Calculated properties

Experimentally, AlN (P63mc) at ambient pressure has a band gap of 6.0 eV (direct).
Task: estimate the PBE0@PBE result for wurtzite AlN (space group P63mc) (at 4.5 GPa).
Answer: calculated smallest direct gap 6.380 eV

Q: What does PBEsol give for LaNbS4 (space group C2/c)?
A: The minimum optical phonon frequency ω_min at the Γ point (imaginary modes negative) is 65.93 cm⁻¹.

Task: estimate the PBEsol result for Ge3Si (space group P-4m2) (+1.5% uniaxial strain along [001]).
Answer: Θ_D (elastic) 396.6 K

Q: What does PBE give for HfC2 (space group P6/mmm) (in the HfB2 lattice)?
A: The density of electronic states g(E) within roughly 0.2 eV on either side of the Fermi level is 0.306 states/eV per atom and the avg. Fermi velocity v_F is 7.971 10⁵ m/s.

Experiment gives AgCl (Fm-3m) an electron mass of 0.43 m_e.
Q: What does GFN1-xTB (tight binding) give for B1 AgCl?
A: The conduction-band effective mass is 0.74 m₀.

Experimentally, ZrSi2 (Cmcm) has a volume of 16.79 Å³/atom (diffraction).
Task: estimate the PET-OMat-S (machine-learned potential) result for ZrSi2 (space group Fddd).
Answer: atomic volume 16.7 Å3/atom

Experiment gives unstrained LiI (Fm-3m) a volume of 27.00 Å³/atom (diffraction).
Q: What does r2SCAN give for LiI (space group Fm-3m) (+2% uniaxial strain along [001])?
A: The atomic volume is 27.7 Å3/atom.

Q: What does LDA give for Hf3TiN4 (space group P4/mmm) (on the lattice of Hf3ZrN4)?
A: The calculated energy band gap is 0.00 eV.

Task: estimate the PET-OMat-S (machine-learned potential) result for HfNiGe (space group F-43m) (-2.4% biaxial strain in the (001) plane).
Answer: mean κ_lat (T = 300 K) 18.74 W/mK, κ_L perpendicular to c at room temperature 19.67 W/mK, c-axis component of the lattice thermal conductivity tensor at room temperature 16.88 W/mK and directionally averaged lattice thermal conductivity at room temperature without isotope scattering 19.54 W/mK

Q: What does LDA give for RuSe2 (space group Pa-3) (at 1.5 GPa) (remark: doubtful: the gap is so narrow that the bands may be crossed or inverted)?
A: The calculated smallest direct gap is 0.536 eV.

Q: What does SevenNet-l3i5 (machine-learned potential) give for ScAlN2 (space group P3m1) (remark: without LO-TO splitting)?
A: The highest phonon wavenumber at q = 0 (without LO–TO splitting) is 698 cm⁻¹.

Q: What does LDA give for NaSbTe2 (space group R-3m)?
A: The formation enthalpy is -0.44 eV per atom.